Simulation summary

formula  symmetry  system  experimental value  theory  remark  result
NaInI2O6  Pc  +1.5% biaxial strain in the (001) plane  -  PBEsol  -  unit cell dimension a 6.051 Å; unit-cell parameter b 11.41 Å; unit cell dimension c 8.747 Å; ρ$_{calc}$ 3.711 g/cm^3; mean nearest-neighbor separation 1.926 Å; smallest first-neighbour distance of indium 1.942 Å
zinc tin oxide (ZnSn$_{3}$O$_{4}$)  I4mm, No. 107  +1% uniaxial strain along [001]  -  PBE+U+D3(BJ)-ATM  -  mean atomic volume 17.4 Å^3/atom
ReMoTe4  P-6m2  -  -  MACE-MPA-0 (machine-learned potential)  doubtful: it includes the strain energy of another functional's geometry  formation energy -0.04 eV per atom
ordered Cu$_{2}$Sb$_{0.25}$As$_{0.75}$  Amm2, No. 38  -  -  SCAN  doubtful: it includes the strain energy of another functional's geometry  formation energy 0.01 eV per atom
ordered Hf$_{0.5}$Zr$_{0.5}$O$_{2}$  I4$_{1}$/a, No. 88  -  -  PBEsol  -  CBM effective mass 0.80 m₀
lead scandium tantalate (Pb$_{2}$ScTaO$_{6}$)  P4/mmm, No. 123  -  -  PW91  doubtful  CBM effective mass 0.45 m₀
ordered MoS$_{1.25}$Se$_{0.75}$  P3m1, No. 156  +1.2% biaxial strain in the (0001) plane  -  optB88-vdW  doubtful: the gap is so narrow that the bands may be inverted  hole conductivity effective mass (directional harmonic mean) 0.836 m₀
ordered SrZr$_{0.5}$Hf$_{0.5}$O$_{3}$  Fm-3m, No. 225  -  -  PBE  -  mean atomic volume 14.4 Å^3/atom
CdPb4Se5  I-4m2  -  -  PBE  -  mean atomic volume 38.5 Å^3/atom
ordered AlIn$_{0.5}$Ga$_{0.5}$O$_{3}$  R3, No. 146  -  -  rSCAN  doubtful: it includes the strain energy of another functional's geometry  formation energy -2.58 eV per atom
CuGaO$_{4}$Si  I2$_{1}$2$_{1}$2$_{1}$, No. 24  at 3 GPa  -  r2SCAN  -  CBM effective mass 0.50 m₀
argutite (germania)  -  started as Pnnm  -  PBE  -  lowest optical-branch frequency at the BZ center (negative for an imaginary mode) 151.6 cm⁻¹
NbW2MoSe8  Imm2  at 1.5 GPa  -  PBE+D3(BJ)  doubtful  density of states within about 0.4 eV of the Fermi energy 0.278 states/eV per atom
Sc4InN5  Immm  +2.4% uniaxial strain along [001], other dimensions held  -  r2SCAN  -  mean nearest-neighbor separation 2.260 Å; smallest first-neighbour distance of nitrogen 2.242 Å; longest N–neighbour distance in the first coordination sphere 2.361 Å
low cristobalite (silicon dioxide)  -  +2.4% biaxial strain in the (001) plane  -  revPBE+D3(BJ)  -  total energy per atom referenced to zero strain 3.537 meV/atom; mean in-plane stress (negative in compression) 1.488 GPa
CrMn5GaGe  Amm2  +5.4% shear strain between [001] and [010]  -  LDA  doubtful  total magnetic moment per atom 0.64 μ_B/atom
CN$_{4}$Ti$_{4}$V  R3m, No. 160  +0.75% biaxial strain in the (0001) plane  -  GFN1-xTB (tight binding)  -  mean atomic volume 8.9 Å^3/atom
barium hafnium titanium oxide (Ba$_{3}$HfTi$_{2}$O$_{9}$)  P4mm, No. 99  -  -  r2SCAN+rVV10  -  lowest optical-branch frequency at the BZ center (negative for an imaginary mode) -261.3 cm⁻¹
sodium hydrogen difluoride (NaHF$_{2}$)  R-3m, No. 166  -  volume = 11.98 Å³/atom (diffraction)  SevenNet-0 (machine-learned potential)  -  mean atomic volume 12.3 Å^3/atom
lithium metatitanate (Li$_{2}$TiO$_{3}$)  C2/c, No. 15  -0.8% biaxial strain in the (001) plane  unstrained Li2TiO3 (β, C2/c): density = 3.412 g/cm³ (ceramic, biphasic sample, nominal 50 mol% Li2TiO3 in Li4SiO4, XRD Rietveld refinement)  PBE  -  unit cell dimension a 5.182 Å; unit-cell parameter b 8.565 Å; unit cell dimension c 5.091 Å; ρ$_{calc}$ 3.480 g/cm^3; mean nearest-neighbor separation 1.995 Å; smallest first-neighbour distance of oxygen 1.967 Å
AgCuO  Cmme  +3.6% uniaxial strain along [001], other dimensions held  -  HSE06  doubtful: the step to a band edge, which was taken from another method's bands, may not hold here  theoretical smallest direct gap 1.497 eV
SnSe2  -  sheet, +3% biaxial strain in its plane  -  HSE06  -  theoretical smallest direct gap 1.877 eV
KZn₂Ga₂ intermetallic  P4/nmm  -  -  rSCAN  -  density of states within about 0.2 eV of the Fermi energy 0.434 states/eV per atom
Au2Ge  Fd-3m  -  -  PBEsol  -  unit cell dimension a 7.706 Å; ρ$_{calc}$ 13.54 g/cm^3; mean nearest-neighbor separation 2.881 Å
ordered Zr$_{0.5}$Ti$_{0.5}$Pb  Pmma, No. 51  +2% uniaxial strain along [100]  -  LAK  -  theoretical energy gap 0.00 eV
HgZnS2  P3m1  -3.6% biaxial strain in the (0001) plane  -  LDA  -  total energy per atom referenced to zero strain 18.84 meV/atom; mean in-plane stress (negative in compression) -3.993 GPa
hafnium niobium carbide (HfNbC$_{2}$)  P-6m2, No. 187  -  -  MACE-MPA-0 (machine-learned potential)  -  formation energy -0.23 eV per atom
As$_{5}$Ga$_{5}$InSb  P3m1, No. 156  -  -  r2SCAN  doubtful: the gap is so narrow that the bands may be crossed or inverted  theoretical smallest direct gap 0.022 eV
C15 Ni$_{2}$Sc  -  -  -  PBE  without LO-TO splitting  highest Γ-point phonon frequency 320 cm⁻¹
ordered Sn$_{0.5}$Ge$_{0.5}$S$_{0.5}$Se$_{0.5}$  Pm, No. 6  +3% biaxial strain in the (001) plane, other dimensions held  -  r2SCAN+rVV10  -  hole conductivity effective mass (directional harmonic mean) 0.459 m₀; total energy per atom referenced to zero strain 11.67 meV/atom; mean in-plane stress (negative in compression) 2.350 GPa
B$_{2}$NP  R3m, No. 160  -  -  r2SCAN  -  lowest optical-branch frequency at the BZ center (negative for an imaginary mode) 307.2 cm⁻¹
Ca₂AuN  Fm-3m  at a pressure of 2.5 GPa  -  LAK  -  hole conductivity effective mass (directional harmonic mean) 0.281 m₀